DFT results

| Crystal | Symmetry | Case | Theory | Remark | Result | lab value |
|---|---|---|---|---|---|---|
| chalcopyrite AgInSe2 | I-42d | neutral Ag vacancy, 32-atom cell, from the pure elements | r²SCAN | - | energy of formation 1.03 eV | - |
| (001)-oriented lithium fluoride surface | Fm3̄m | 13.7 Å thick | LDA | - | calculated band gap 7.18 eV | bulk LiF (Fm-3m): optical gap = 12.61 eV (at an unstated temperature) |
| NiCu₂O₄ | Imma | - | SevenNet-0 (machine-learned potential) | doubtful: it relaxed to a cell whose proportions differ from the given one's by over 8% | mean atomic volume 10.2 Å³ per atom | - |
| ordered GeS₀.₅Se₀.₅ | P2₁/m | free-standing 2D crystal, number of layers: 1 | r²SCAN | - | electron band mass 0.28 m0 | - |
| (111)-oriented cubic barium fluoride surface | Fm3̄m | 14.5 Å thick | LDA | - | electron affinity (EA) 1.55 eV | - |
| (110)-oriented 3C-elemental silver surface | - | 8.8 Å thick | GGA-PBE | - | WF 4.21 eV | work function = 4.52 eV (single crystal, (110) face, photoelectric) |
| neodymium cuprate | I4/mmm | - | HSE | doubtful | largest atomic spin magnetic moment 2.821 μ_B | ordered moment = 1.3 μB (for Nd, roughly, at 0.4 K, by neutron scattering, on a single crystal) |
| InAl₅P₂As₃Sb | Cm | - | GGA-PBEsol | - | mean atomic volume 23.8 Å³ per atom | - |
| Al₄Ni₃ | C2/m | - | GGA-PBE | - | enthalpy of formation -0.41 eV per atom | - |
| BaMgC2O6 | R-3m | (11-20) surface, 5.0 Å film | HSE06@PBE | - | electron affinity (EA) 2.10 eV | - |
| HgZnS2 | R3m | - | GGA-PBE | - | lattice parameter a 4.026 angstrom; unit-cell parameter c 20.00 angstrom; D_calc 5.859 g cm⁻³; nearest-neighbor distance averaged over all atoms 2.416 angstrom; min. internuclear distance 2.339 angstrom | - |
| SnAl₃Ni₄ | Im3̄m | neutral vacant Sn site (Vac_Sn), 32-atom host supercell | r²SCAN | - | average outward movement of the atoms coordinating the defect site -0.068 angstrom; max. displacement of host atoms 0.072 angstrom | - |
| (110)-oriented zinc blende boron phosphide surface | - | 6.4 Å thick | HSE06@PBE | - | ionization potential 6.21 eV | - |
| (001)-oriented tetragonal barium tungstate surface | - | 12.9 Å thick | HSE06@PBE | - | calculated band gap 6.29 eV | - |
| SnGePI | Pmn2₁ | - | LDA | - | calculated min. direct gap 0.932 eV | - |
| PbSiS₃ | R3c | - | GGA-PBE | doubtful: it includes the strain energy of another functional's geometry | enthalpy of formation -0.45 eV per atom | - |
| AlGaO3 | R-3 | - | LDA | - | mean atomic volume 9.0 Å³ per atom | - |
| PtTe | R-3m | neutral N interstitial, 28-atom cell | GGA-PBE | - | max. displacement of host atoms 0.233 angstrom | - |
| ordered GaP₀.₂₅As₀.₇₅ | Pmm2 | neutral native Ga interstitial (Gaᵢ), 32-atom host supercell | GGA-PBEsol | - | max. displacement of host atoms 0.186 angstrom | - |
| Ga₂In₃As₂Sb₃ | Cm | Si on the As site (Si_As) (next to 3 Ga and 1 In), 1 out of 6 | GGA-PBEsol | - | lattice parameter a 14.53 angstrom; unit-cell edge length b 4.321 angstrom; unit-cell parameter c 10.70 angstrom; average distance from the dopant site to its 4 nearest neighbors 2.468 angstrom; ΔV_atom/V_atom -0.670 % | - |
| B2 CoHf | Pm3̄m | W on the Hf site (W_Hf), 1 out of 16 | PET-OMat-S (machine-learned potential) | not the ground state | energy of substitution 1.57 eV | - |
| Cd4HgTe5 | R3m | - | PW91 | doubtful: it includes the strain energy of another functional's geometry | enthalpy of formation -0.36 eV per atom | - |
| (112̄0)-oriented AlGaIn₂P₄ surface | P3m1 | 8.1 Å thick | PET-MAD-S 1.6+D3(BJ) (machine-learned potential) | - | surface energy σ 0.82 J/m^2 | - |
| Pt2SSe2Te | Cm | neutral Te-on-Pt antisite (next to 1 S, 3 Se and 2 Te), 36-atom cell, from the pure elements | PET-MAD-S 1.6 (machine-learned potential) | doubtful: it relaxed to a cell whose proportions differ from the given one's by over 8% | energy of formation 1.96 eV | - |